Simulation summary

Cs2Ge2I3Br3 [No. 8] was studied in PET-OMat-S+D3(BJ) (machine-learned potential), where its shear modulus (Hill average) equals 7.54 GPa, its Young's modulus (Hill average) equals 19.19 GPa and its highest zone-centre vibration of the computed cell equals 187.7 cm⁻¹. As measured, CuCl (F-43m) has a shear modulus of 8.78 GPa (zincblende, Hill average from single-crystal stiffnesses, ultrasonic pulse), a Young's modulus of 24.8 GPa, a C11 of 47 GPa (sphalerite, 300 K), a C12 of 36.3 GPa (single crystal, 300 K), a C44 of 13.6 GPa (nantokite) and a Poisson's ratio of 0.396 (zincblende, Hill average from single-crystal stiffnesses, ultrasonic pulse). Within GFN1-xTB (tight binding), zinc-blende CuCl is found to have a shear modulus (Hill average) of 12.63 GPa, a Young's modulus (Hill average) of 35.40 GPa, an elastic constant C11 of 69.53 GPa, an elastic constant C12 of 54.81 GPa, an elastic constant C44 of 18.14 GPa and a Poisson's ratio (Hill average) of 0.401. Within PET-MAD-S 1.6+D3(BJ) (machine-learned potential), Ca2SeS [No. 123] is found to have a shear modulus (Hill average) of 39.35 GPa, a Young's modulus (Hill average) of 95.62 GPa, an energy of mixing from CaS and CaSe in the Fm-3m structure of 14.84 meV/atom, a Poisson's ratio (Hill average) of 0.215, a longitudinal speed of sound in a polycrystal of 5.752 km/s and a transverse speed of sound in a polycrystal of 3.466 km/s. ScInO3 [No. 155] was studied in r²SCAN, where its shear modulus (Hill average) equals 75.48 GPa, its Young's modulus (Hill average) equals 199.2 GPa, its elastic constant C11 equals 308.1 GPa, its elastic constant C12 equals 157.7 GPa, its elastic constant C13 equals 123.0 GPa and its elastic constant C33 equals 248.9 GPa.